{"formula": "rutile GeO2", "sg": "P42/mnm", "xc": "DD-RSH-CAM with spin-orbit coupling", "calculated VBM–CBM gap [eV]": 5.23, "experiment": "band gap = 4.68 eV (rutile, 10 K, optical absorption)"}